When the (111) surface of Hg2Nb2O7 in Fd-3m is calculated with r2SCAN (remark: may be polar), the surface formation energy is 1.35 J/m^2. We ran an estimate of Ce³⁺'s light (r²SCAN+U ΔSCF and a learned potential's force constants) on K₂Ba₅Mg₃H₁₈ in R-3m and found that its estimated Stokes shift for trivalent cerium is 0.20 eV and its estimated FWHM of each of the two Ce³⁺ emission bands at room temperature is 243 meV. We ran HSE06 on TcSn15Ge31Si16S in P1 and found that its theoretical energy gap is 0.40 eV. When Ba₄V₂O₈Te(10-1) in Cc is calculated with r2SCAN, the surface formation energy is 0.49 J/m^2. When WGeSi in P4/nmm is calculated with r2SCAN, the shear modulus of elasticity is 149 GPa and the Young's modulus is 358 GPa. We ran r2SCAN on Ti₆Pt₇Ge₃As₄ in R3 and found that its volume is 18.3 Å3/atom. We ran r2SCAN on CsPt₂Cd₃ in Cmcm and found that its crystallographic density D_x is 9.33 g/cm3, its formation energy ΔE_cp relative to the most competing phases is -28 meV/atom, its cohesion energy is 2.89 eV per atom and its density of states at the Fermi energy is 0.27 per eV per atom. We ran HSE06 on ZnBe₂S₃ in Cmc2₁ and found that its formation energy is -1.10 eV per atom. We ran r2SCAN on Ta₃W₂Ni₄ in P4/mmm and found that its r.m.s. velocity on the Fermi surface is 4.41 10⁵ m/s, its intraband plasma frequency for a-axis polarisation is 4.46 eV, its plasma frequency along the b axis is 4.46 eV and its plasma frequency along the c axis is 1.92 eV. We ran rev-vdW-DF2 on GeC11F24 in Pc (no spin) and found that its volume is 13.9 Å3/atom. When AcCu₃ in Pnma is calculated with r²SCAN+rVV10, the theoretical energy gap is 0.00 eV. We ran HSEsol on Tl₂ThBr₆ in C2/c and found that its theoretical energy gap is 3.96 eV. When Zn₅O₄S in I-4 is calculated with HSE06, the theoretical energy gap is 2.50 eV. We ran r2SCAN on RbK2TmV2O8 in P-3m1 and found that its volume is 16.3 Å3/atom. We ran r2SCAN on SrCaHo2Sb2Se2 in I4/mmm and found that its bulk modulus is 57 GPa. We ran r²SCAN+rVV10 on KInGe₄Se₆S₄ in C2 and found that its formation energy is -0.50 eV per atom. When ordered Cu₂Te₂.₅Se₀.₅(100) in Pmmn is calculated with r2SCAN, the surface formation energy is 0.23 J/m^2. When CsSc₃O₅ in Pmmm (no spin) is calculated with r²SCAN+rVV10, the formation energy is -3.46 eV per atom. When VF4 in C2/c is calculated with r²SCAN+U+rVV10, the sliding barrier ΔE_slide is 1.69 meV/Å^2 and the interlayer slip barrier (harder-to-shear interface if there are two) is 1.69 meV/Å^2. We ran r2SCAN on Ni₂Ge in C2/c and found that its magnetic moment per atom is 0.00 μB/atom. We ran the study of adsorption in the RPA (on RPBE's orbitals and structures) on MoRu₇(0001) in P-6m2 and found that its ΔE_RPA(top − best non-top site) for CO is -0.09 eV. When Ba₄InAs₃Te in Pbam is calculated with r²SCAN+rVV10, the volume is 36.3 Å3/atom. When Hf₆C₅Sb₂ in R-3m is calculated with r²SCAN+rVV10, the formation energy is -0.97 eV per atom. We ran r²SCANh on Y₁₁Al₂₃Ge₂N₃₆ in P1 and found that its theoretical energy gap is 1.55 eV.